Computed values

## rhenium nitride Re2N [P63/mmc, no. 194]
DFT-PBEsol results
a: 2.831 Å
unit cell dimension c: 9.802 Å
expt.: a = 2.844, c = 9.796 Å

## AlB5N6 [Cm, no. 8]
rVV10 results
a: 13.09 Å
b: 2.598 Å
unit cell dimension c: 7.112 Å

## Sn2SeTe [R-3m, no. 166], arsenic replacing selenium (As_Se), on 1 of 7 sublattice sites
DFT-PBE results
a: 4.393 Å
unit cell dimension c: 21.63 Å
mean distance between the dopant and its 6 nearest neighbours: 2.941 Å
change in average atomic volume: -0.275 %

## TaMoS2Se2 [P3m1, no. 156]
PBE+D3(BJ) results
a: 3.290 Å
unit cell dimension c: 12.35 Å

## W3Mo intermetallic [Cmmm, no. 65]
DFT-PBEsol results
a: 3.149 Å
b: 4.462 Å
unit cell dimension c: 8.885 Å
ρ: 17.23 g cm⁻³
mean NN distance: 2.720 Å
minimum interatomic distance: 2.717 Å

## CuPt-ordered GaAlAs2 [R3m], Be substituting for Al, 1 in 7
DFT-PBE results
a: 4.020 Å
unit cell dimension c: 19.81 Å
mean distance between the dopant and its 4 nearest neighbours: 2.293 Å
change in average atomic volume: -2.106 %

## fluorite-type Al2Cu [Fm-3m], Ge substituting for Al, 12.5% Ge
DFT-r2SCAN results
a: 5.733 Å
mean distance between the dopant and its 4 nearest neighbours: 2.488 Å
change in average atomic volume: 0.009 %

## 2H β-GaSe, chlorine replacing selenium (Cl_Se), biaxial ε∥ = +2.4% on (0001), doping level 1/16
PBE+D3(BJ) results
a: 3.868 Å
unit cell dimension c: 15.79 Å
mean distance between the dopant and its 3 nearest neighbours: 2.614 Å
change in average atomic volume: -0.423 %

## scandium indium aluminum oxide Sc2InAlO6 [R3, no. 146], tin replacing scandium (Sn_Sc) (site 2 of 2), on 1 of 8 sublattice sites
DFT-PBEsol results
a: 5.256 Å
unit cell dimension c: 13.99 Å
mean distance between the dopant and its 6 nearest neighbours: 2.222 Å
change in average atomic volume: 1.159 %

## PdTeSe [P3m1, no. 156]
DFT (LDA) results
a: 3.876 Å
unit cell dimension c: 4.846 Å

## indium gallium aluminum antimonide InGa3Al2Sb6 [P3m1, no. 156], zinc replacing gallium (Zn_Ga) (site 3 of 3), on 1 of 9 sublattice sites
DFT-PBEsol results
a: 4.375 Å
unit cell dimension c: 21.45 Å
mean distance between the dopant and its 4 nearest neighbours: 2.616 Å
change in average atomic volume: -0.796 %

## tin tungsten oxide SnWO5 [Pm, no. 6]
DFT-PBE results
a: 3.814 Å
b: 3.789 Å
unit cell dimension c: 6.817 Å
ρ: 6.508 g cm⁻³
mean NN distance: 1.903 Å
average distance from Sn to its 5 nearest neighbors: 2.067 Å